{"compound": "Cs3RbBa4As2Sb2", "space_group": "I4mm, #107", "method": "LDA", "computed bandgap [eV]": 0.57}
{"compound": "NaAlSe2", "space_group": "C2/c, #15", "system": "(010) surface, 13.2 Å film", "method": "HSE06", "computed bandgap [eV]": 3.75}
{"compound": "Zn3SeTe2", "space_group": "P63mc, #186", "system": "(10-10) surface, 10.9 Å film", "method": "HSE06", "computed bandgap [eV]": 2.24}
{"compound": "SrMg2Ag2Sn2", "space_group": "R-3m, #166", "system": "(10-10) surface, 6.8 Å film", "method": "HSE06", "computed bandgap [eV]": 0.00}
{"compound": "Ag2GeS3", "space_group": "Imm2, #44", "system": "(100) surface, 7.6 Å film", "method": "HSE06", "computed bandgap [eV]": 2.41, "experiment": "bulk Ag2GeS3 (Cmc21): band gap = 2.04 eV (powder, UV-vis diffuse reflectance)"}
{"compound": "YScAu2Ge2", "space_group": "P3m1", "system": "(11-20) surface, 8.7 Å film", "method": "r2SCAN", "remark": "doubtful: the gap is so narrow that the bands may be crossed or inverted", "computed bandgap [eV]": 0.04}
{"compound": "CaMg4Au2", "space_group": "P42/mnm, #136", "method": "vdW-DF-cx", "computed bandgap [eV]": 0.00}
{"compound": "PdNb2Te6", "space_group": "C2/m, #12", "system": "two-dimensional structure, 2 layers", "method": "mTASK", "computed bandgap [eV]": 0.00}
{"compound": "Tb2Fe2CSi2", "space_group": "C2/m, #12", "method": "PBEsol", "computed bandgap [eV]": 0.00}
{"compound": "ScMoB2", "space_group": "Amm2, #38", "system": "(010) surface, 9.7 Å film", "method": "HSE06", "computed bandgap [eV]": 0.00}
{"compound": "Ca4RhAu3", "space_group": "R-3m, #166", "system": "(10-10) surface, 5.7 Å film", "method": "HSE06", "computed bandgap [eV]": 0.00}
{"compound": "In6HgTe4", "space_group": "P-1, #2", "system": "(110) surface, 4.0 Å film", "method": "r2SCAN", "computed bandgap [eV]": 0.74}
{"compound": "YAlC", "space_group": "Cmcm", "system": "(110) surface, 9.7 Å film", "method": "HISS", "computed bandgap [eV]": 0.00}
{"compound": "CoNiCu2", "space_group": "R-3m, #166", "system": "(11-20) surface, 3.7 Å film", "method": "r2SCAN+SOC", "computed bandgap [eV]": 0.00}
{"compound": "Nb6Si3S3TeSe2", "space_group": "P31m, #157", "method": "HSEsol", "computed bandgap [eV]": 0.00}
{"compound": "BaNi3Ga2", "space_group": "P-1", "method": "SOGGA", "computed bandgap [eV]": 0.00}
{"compound": "Sr2PdAl", "space_group": "R3m", "system": "(11-20) surface, 13.1 Å film", "method": "HSE06", "computed bandgap [eV]": 0.00}
{"compound": "TaIr2RuSi2", "space_group": "I4mm, #107", "method": "HISS", "computed bandgap [eV]": 0.00}
{"compound": "V3FeMn2Ge2N2", "space_group": "Fmm2", "method": "PBEsol+DMFT", "computed bandgap [eV]": 0.00}
{"compound": "NbO-type WN", "system": "(110) surface, 12.5 Å film", "method": "HSE06", "computed bandgap [eV]": 0.00}
{"compound": "Sc3Rh2Pt", "space_group": "P4/mmm, #123", "method": "HSE12", "computed bandgap [eV]": 0.00}
{"compound": "PdAuIn2", "space_group": "P-3m1", "system": "(10-10) surface, 3.6 Å film", "method": "HSE06", "computed bandgap [eV]": 0.00}
{"compound": "Co4NiAl5", "space_group": "P4/mmm", "method": "HSE06", "computed bandgap [eV]": 0.00}
{"compound": "Ce3Rh2", "space_group": "R-3, #148", "system": "(10-11) surface, 13.4 Å film", "method": "PBEsol", "computed bandgap [eV]": 0.00}